Simulation summary

LaRh2B2 [Fddd, #70] by DFT-r2SCAN → volume 15 Å^3/atom
AgSn2SbTe2Se2 [Cmmm, #65] by r²SCAN+rVV10 → volume 28 Å^3/atom
Th2Zn17 [R-3m, #166] by DFT-r2SCAN → volume 16 Å^3/atom; vs measured: volume 16.35 Å³/atom (diffraction)
YRhSi2 [Cmcm, #63] by r²SCAN+rVV10 → volume 18 Å^3/atom
Os3H [R-3c, #167] by DFT-r2SCAN → volume 11 Å^3/atom
La2SnS5 [Pbam, #55] by r²SCAN+rVV10 → volume 22 Å^3/atom
Ba3AgBi4O12 [I4/mmm, #139] by DFT-r2SCAN → volume 16 Å^3/atom
Mg2NbO2F3 [Pnma, #62] by DFT-r2SCAN → volume 11 Å^3/atom